[r2SCAN] Li2AcV2O6 (lithium actinium vanadium oxide) [Pmma]: maximum on-site magnetic moment = 1.14 μB, magnetization = 0.00 T, min(E_non-FM) − E_FM = -28 meV per magnetic atom
[r2SCAN] HfFe intermetallic [Cmcm]: ρ = 11.56 g/cc, energy relative to competing phases = 203 meV atom⁻¹, atomization energy per atom = 5.50 eV atom⁻¹, density of states at the Fermi level = 0.96 per eV per atom
[r2SCAN+rVV10] BaZrSe2S [Pnma]: ρ = 5.31 g/cc, energy relative to competing phases = 9 meV atom⁻¹, atomization energy per atom = 5.36 eV atom⁻¹
[r2SCAN] PbZrF8 [I-4m2]: ρ = 5.91 g/cc, energy relative to competing phases = 23 meV atom⁻¹, atomization energy per atom = 4.58 eV atom⁻¹
[BEEF-vdW against the same mixture relaxed again] Mg2IrO4 (magnesium iridium oxide) [Imma], compare: mixture: BEEF-vdW decomposition energy ΔE_d (compound minus competing-phase mixture) = 49 meV atom⁻¹
[HSE06] LiTcO4 [F-43m]: calculated E_g = 5.07 eV
[r2SCAN+rVV10] MgV4Pd2 intermetallic [I4/mmm]: net magnetic moment μ = 0.00 Bohr magnetons per atom
[r2SCAN] Sr3Ti4Si16N28 (110) surface [P-43m]: E_surf = 1.80 J m⁻²
[r2SCAN] L21 Ru2MnGa: modulus of elasticity in shear = 132 GPa, Young's modulus E = 332 GPa
[r2SCAN] Ca2MgO3 (calcium magnesium oxide) [Pmn21]: calculated smallest direct band-gap energy E_g,dir = 4.02 eV
[r2SCAN] Hf2Fe9Ge4Si2 (0001) surface [R-3m]: E_vac − E_F = 4.99 eV
[r2SCAN+rVV10] In3AsS6 [C2]: enthalpy of formation = -0.60 eV atom⁻¹
[r2SCAN] Zr3N4 (zirconium nitride) [Cmcm]: modulus of elasticity in shear = 123 GPa, Young's modulus E = 313 GPa [measured: Zr3N4 (Pnma): Young's modulus = 171.5 GPa (film, mean of five paired hardness and modulus readings)]
[r2SCAN] simple cubic Sn: enthalpy of formation = 0.14 eV atom⁻¹ [measured: Sn (grey tin, Fd-3m): formation enthalpy = -2.09 kJ/mol (298 K, relative to white tin)]
[r2SCAN+U] CoBO3 [R-3c]: ρ = 4.99 g/cc
[r2SCAN] Ta2Fe4AlSi (tantalum iron aluminum silicide) [P4/mmm], (112) surface plane: E_vac − E_F = 4.56 eV
[r2SCAN+U+rVV10] FePdSbO5 [Cc]: ρ = 6.41 g/cc, energy relative to competing phases = 157 meV atom⁻¹
[r2SCAN] Au2RuO5 (gold ruthenium oxide) [P21/m]: enthalpy of formation = -0.47 eV atom⁻¹
[r2SCAN] NbFe6Ga3Al2 intermetallic [P2/m]: maximum on-site magnetic moment = 2.54 μB, magnetization = 0.00 T, magnitude of the spin polarization at the Fermi level = 0.00 %
[r2SCAN] Co7H (cobalt hydride) [R-3m], (0001) surface plane, another cut: E_surf = 1.24 J m⁻²
[r2SCAN] Hf2GeO2 [P21/m]: enthalpy of formation = -2.45 eV atom⁻¹
[r2SCAN] V2CrAl intermetallic [F-43m]: enthalpy of formation = -0.16 eV atom⁻¹
[r2SCAN] Al2ZrO5 (aluminum zirconium oxide) [Pmmn]: volume per atom = 10.7 Å³/atom
[r2SCAN+rVV10] AlAsO4 [P-62c]: enthalpy of formation = -2.09 eV atom⁻¹ [measured: AlAsO4 (P3121): formation enthalpy = -1431.1 kJ/mol (298.15 K)]
[r2SCAN] Ni2Pd2Au [P-3m1], (10-10) surface: E_surf = 1.52 J m⁻²
[r2SCAN] GaSiP [Imm2], no spin: ρ = 3.53 g/cc, atomization energy per atom = 3.94 eV atom⁻¹
[HSE06+D3] Bi2CuCoO6 (bismuth copper cobalt oxide) [P21/c]: calculated smallest direct band-gap energy E_g,dir = 1.78 eV, ρ = 8.71 g/cc
[r2SCAN] Mn2Pd intermetallic [Fd-3m], (100) surface plane (remark: perhaps lowered by a distortion): E_surf = 0.40 J m⁻²
[r2SCAN] Sr3BiMnFeSb2O12 [Cc]: calculated E_g = 0.73 eV
[r2SCAN] V7CrGa4N4 [Pm]: ρ = 6.60 g/cc, energy relative to competing phases = 26 meV atom⁻¹, atomization energy per atom = 4.98 eV atom⁻¹, density of states at the Fermi level = 0.48 per eV per atom
[r2SCAN] MnFe3PtB4 (manganese iron platinum boride) [P42mc], (001) surface plane: E_surf = 2.20 J m⁻²
[r2SCAN+U] pyroxmangite (MnSiO3) (remark: the magnetic order is undecided): net magnetic moment μ = 0.00 Bohr magnetons per atom